Simulation summary

formula	symmetry	case	theory	remark	result	experimental value
C6H20Cl2N2O10	C2/c, #15	at 1.5 GPa	rVV10	-	a-axis lattice constant 16.55 Å; unit-cell parameter b 7.066 Å; cell parameter along the c axis 13.27 Å; crystal density 1.835 g cm⁻³; nearest-neighbor distance averaged over all atoms 1.165 Å; shortest Cl–neighbor distance in the first coordination shell 1.466 Å	C6H20Cl2N2O10 (C2/c): a = 16.86, b = 7.266, c = 14.453 Å (single crystal, 150 K, single-crystal X-ray diffraction, on the paper's own axes)
Ni12AlSi3	P4/mmm, #123	uniaxial strain ∥ [001]: +3%	r²SCAN	-	a-axis lattice constant 3.445 Å; cell parameter along the c axis 14.34 Å; crystal density 7.959 g cm⁻³; nearest-neighbor distance averaged over all atoms 2.436 Å; shortest Al–neighbor distance in the first coordination shell 2.436 Å; distance from aluminum to the furthest atom in its first coordination sphere 2.535 Å	-
Hf3PtSe8	P-1	C2/m order	rev-vdW-DF2	-	a-axis lattice constant 3.745 Å; unit-cell parameter b 7.218 Å; cell parameter along the c axis 11.36 Å; crystal density 7.784 g cm⁻³; nearest-neighbor distance averaged over all atoms 2.623 Å	-
Ni2GeSi	P4/nmm, #129	-	PBEsol	-	a-axis lattice constant 3.182 Å; cell parameter along the c axis 9.535 Å; crystal density 7.502 g cm⁻³; nearest-neighbor distance averaged over all atoms 2.324 Å; shortest Ge–neighbor distance in the first coordination shell 2.392 Å; distance from germanium to the furthest atom in its first coordination sphere 2.774 Å	-
4Hb-TaS2	P63/mmc	+1% biaxial strain in the (0001) plane	r²SCAN+D3(BJ)	-	a-axis lattice constant 3.375 Å; cell parameter along the c axis 23.71 Å; crystal density 6.958 g cm⁻³; nearest-neighbor distance averaged over all atoms 2.473 Å; shortest S–neighbor distance in the first coordination shell 2.467 Å; distance from sulfur to the furthest atom in its first coordination sphere 2.479 Å	unstrained TaS2 (4Hb, P63/mmc): a = 3.332, c = 23.62 Å; unstrained TaS2 (trigonal): density = 7.1 g/cm³ (powder, pyknometric)
Sn2ZrS4Te2	P-3m1, #164	-	r²SCAN+rVV10	-	a-axis lattice constant 3.794 Å; cell parameter along the c axis 18.79 Å; crystal density 5.048 g cm⁻³; nearest-neighbor distance averaged over all atoms 2.671 Å; shortest S–neighbor distance in the first coordination shell 2.597 Å; distance from sulfur to the furthest atom in its first coordination sphere 2.616 Å	-
Ti2V2C3	R3m, #160	-	r²SCAN	-	a-axis lattice constant 3.010 Å; cell parameter along the c axis 28.48 Å; crystal density 5.209 g cm⁻³; nearest-neighbor distance averaged over all atoms 2.052 Å; shortest Ti–neighbor distance in the first coordination shell 2.068 Å; distance from titanium to the furthest atom in its first coordination sphere 2.246 Å	-
CrHfF6	I4/mmm, #139	↑↓↑↓ spin stacking of (001) planes	r²SCAN	-	a-axis lattice constant 5.660 Å; cell parameter along the c axis 8.515 Å; crystal density 4.193 g cm⁻³; nearest-neighbor distance averaged over all atoms 1.989 Å	-
CH3N3O2S	P-1, #2	uniaxial strain ∥ [001]: +1%	HSE06+D3	-	a-axis lattice constant 5.710 Å; unit-cell parameter b 5.891 Å; cell parameter along the c axis 7.748 Å; crystal density 1.757 g cm⁻³; nearest-neighbor distance averaged over all atoms 1.210 Å; shortest C–neighbor distance in the first coordination shell 1.088 Å	CH3N3O2S (P-1): a = 5.624, b = 5.95, c = 7.633 Å (single crystal, 120 K, single-crystal X-ray diffraction, on the paper's own axes)
CsNa2Bi	Fm-3m, #225	-	PBEsol	-	a-axis lattice constant 8.124 Å; crystal density 4.804 g cm⁻³; nearest-neighbor distance averaged over all atoms 3.518 Å	-
Hf2Ti2MoIr3	I-4m2, #119	(001) in-plane biaxial strain of +1%	r²SCAN	-	a-axis lattice constant 4.581 Å; cell parameter along the c axis 12.52 Å; crystal density 14.23 g cm⁻³; nearest-neighbor distance averaged over all atoms 2.766 Å; shortest Ti–neighbor distance in the first coordination shell 2.763 Å; distance from titanium to the furthest atom in its first coordination sphere 3.240 Å	-
Y2WMoGe2C	Cm	-1.5% uniaxial strain along [001]	r²SCAN	-	a-axis lattice constant 11.00 Å; unit-cell parameter b 3.887 Å; cell parameter along the c axis 7.054 Å; crystal density 8.106 g cm⁻³; nearest-neighbor distance averaged over all atoms 2.344 Å; shortest Ge–neighbor distance in the first coordination shell 2.578 Å	-
Ba2LaTaO6	C2/m	-1% uniaxial strain along [100]	r²SCAN	-	a-axis lattice constant 10.43 Å; unit-cell parameter b 6.104 Å; cell parameter along the c axis 6.158 Å; crystal density 7.113 g cm⁻³; nearest-neighbor distance averaged over all atoms 2.181 Å; shortest La–neighbor distance in the first coordination shell 2.377 Å	-
Mn5Co6Si	Immm, #71	-	r²SCAN	-	a-axis lattice constant 3.990 Å; unit-cell parameter b 5.659 Å; cell parameter along the c axis 11.99 Å; crystal density 8.053 g cm⁻³; nearest-neighbor distance averaged over all atoms 2.433 Å	-
Ho2Mn5C4	Fmmm, #69	-	PBE	-	a-axis lattice constant 4.903 Å; unit-cell parameter b 9.636 Å; cell parameter along the c axis 10.36 Å	-
C17H10FN3O2	P-1	-	rVV10	-	a-axis lattice constant 5.642 Å; unit-cell parameter b 7.345 Å; cell parameter along the c axis 15.70 Å; crystal density 1.599 g cm⁻³; nearest-neighbor distance averaged over all atoms 1.190 Å; shortest F–neighbor distance in the first coordination shell 1.380 Å	a = 5.803, b = 7.565, c = 15.752 Å (single crystal, 293 K, single-crystal X-ray diffraction, on the paper's own axes)
V5MoSi2	P-4m2, #115	-	PBEsol	-	a-axis lattice constant 4.682 Å; cell parameter along the c axis 4.727 Å; crystal density 6.519 g cm⁻³; nearest-neighbor distance averaged over all atoms 2.408 Å	-
Ru2FeAl	Fm-3m, #225	-	PBEsol	not the ground state	a-axis lattice constant 5.898 Å; crystal density 9.226 g cm⁻³; nearest-neighbor distance averaged over all atoms 2.554 Å; shortest Al–neighbor distance in the first coordination shell 2.554 Å; distance from aluminum to the furthest atom in its first coordination sphere 2.554 Å	-
Sb2STe2	P2/m, #10	uniaxial strain ∥ [010]: -2%	HSE06+D3	-	a-axis lattice constant 7.147 Å; unit-cell parameter b 4.043 Å; cell parameter along the c axis 10.46 Å; crystal density 5.952 g cm⁻³; nearest-neighbor distance averaged over all atoms 2.792 Å; shortest Sb–neighbor distance in the first coordination shell 2.629 Å	-
spinel ZnTi2O4	-	(111) in-plane biaxial strain of +1%	r²SCAN	-	a-axis lattice constant 8.482 Å; crystal density 4.901 g cm⁻³; nearest-neighbor distance averaged over all atoms 1.987 Å; shortest O–neighbor distance in the first coordination shell 1.962 Å; distance from oxygen to the furthest atom in its first coordination sphere 2.053 Å; lattice strain Δd/d_0 of the (111) planes -1.204 %	-
BaCdAsF	P4/nmm	-1.5% uniaxial strain along [001]	PBEsol	-	a-axis lattice constant 4.405 Å; cell parameter along the c axis 9.311 Å; crystal density 6.319 g cm⁻³; nearest-neighbor distance averaged over all atoms 2.703 Å; shortest Ba–neighbor distance in the first coordination shell 2.635 Å; distance from barium to the furthest atom in its first coordination sphere 2.635 Å	unstrained BaCdAsF (P4/nmm): a = 4.401 Å (powder)
GaAl4As4Sb	Imm2, #44	(001) in-plane biaxial strain of +0.75%	HSE06	-	a-axis lattice constant 4.115 Å; unit-cell parameter b 4.115 Å; cell parameter along the c axis 28.52 Å; crystal density 4.120 g cm⁻³; nearest-neighbor distance averaged over all atoms 2.490 Å; shortest As–neighbor distance in the first coordination shell 2.474 Å	-
SrRuTeO6	P312, #149	(0001) in-plane biaxial strain of -2.25%	HSE06	-	a-axis lattice constant 5.101 Å; cell parameter along the c axis 5.501 Å; crystal density 5.522 g cm⁻³; nearest-neighbor distance averaged over all atoms 1.990 Å; shortest O–neighbor distance in the first coordination shell 1.916 Å; distance from oxygen to the furthest atom in its first coordination sphere 1.968 Å	-
In3PAsSb	Pm, #6	(001) in-plane biaxial strain of +1%	r²SCAN	-	a-axis lattice constant 7.671 Å; unit-cell parameter b 4.415 Å; cell parameter along the c axis 10.66 Å; crystal density 5.263 g cm⁻³; nearest-neighbor distance averaged over all atoms 2.640 Å; shortest As–neighbor distance in the first coordination shell 2.619 Å	-
L10 CoPt	P4/mmm, #123	(001) in-plane biaxial strain of +3%	PBEsol	-	a-axis lattice constant 2.736 Å; cell parameter along the c axis 3.537 Å; crystal density 15.93 g cm⁻³; nearest-neighbor distance averaged over all atoms 2.621 Å; shortest Pt–neighbor distance in the first coordination shell 2.621 Å; distance from platinum to the furthest atom in its first coordination sphere 2.736 Å	unstrained CoPt (P4/mmm): a = 2.691, c = 3.684 Å (diffraction); unstrained CoPt (phase not stated): density = 15.74 g/cm³ (annealed, partially ordered)
Mn2IrCo2CuAl2	P-4m2	P-4m2 order with 67% unlike pairs	PBEsol	-	a-axis lattice constant 4.064 Å; cell parameter along the c axis 5.888 Å; crystal density 9.178 g cm⁻³; nearest-neighbor distance averaged over all atoms 2.499 Å	-
TaWMo2C4	P3m1, #156	at 3 GPa	r²SCAN	-	a-axis lattice constant 2.936 Å; cell parameter along the c axis 11.34 Å; crystal density 11.86 g cm⁻³; nearest-neighbor distance averaged over all atoms 2.193 Å; shortest W–neighbor distance in the first coordination shell 2.178 Å; distance from tungsten to the furthest atom in its first coordination sphere 2.211 Å	-
VPt3Se5Te3	P3m1, #156	-	rVV10	-	a-axis lattice constant 3.891 Å; cell parameter along the c axis 21.62 Å; crystal density 8.283 g cm⁻³; nearest-neighbor distance averaged over all atoms 2.626 Å	-
Cs2PdSe2	Immm	-	r²SCAN	-	a-axis lattice constant 3.862 Å; unit-cell parameter b 7.902 Å; cell parameter along the c axis 10.74 Å; crystal density 5.372 g cm⁻³; nearest-neighbor distance averaged over all atoms 2.978 Å	-
GeBi2S2Te2	Imm2, #44	at 4 GPa	r²SCAN	-	a-axis lattice constant 5.626 Å; unit-cell parameter b 5.993 Å; cell parameter along the c axis 11.53 Å; crystal density 6.918 g cm⁻³; nearest-neighbor distance averaged over all atoms 2.646 Å; shortest Te–neighbor distance in the first coordination shell 2.840 Å	-
Sc2V2O7	C2/m, #12	spin polarization neglected	r²SCAN	doubtful	a-axis lattice constant 6.214 Å	-
LaPtIn4Ga2	P4/mmm, #123	(001) in-plane biaxial strain of +3%	r²SCAN	-	a-axis lattice constant 4.730 Å; cell parameter along the c axis 8.434 Å; crystal density 8.209 g cm⁻³; nearest-neighbor distance averaged over all atoms 2.790 Å; shortest Ga–neighbor distance in the first coordination shell 2.391 Å; distance from gallium to the furthest atom in its first coordination sphere 2.391 Å	-